Computed values

PBEsol+D3(BJ) predicts that orthorhombic AgF₂ (Immm, No. 71) has a calculated band gap of 0.00 eV. As measured, AgF2 (alpha-AgF2, Pbca) has a band gap of 2.2 eV (ceramic, spectroscopic ellipsometry).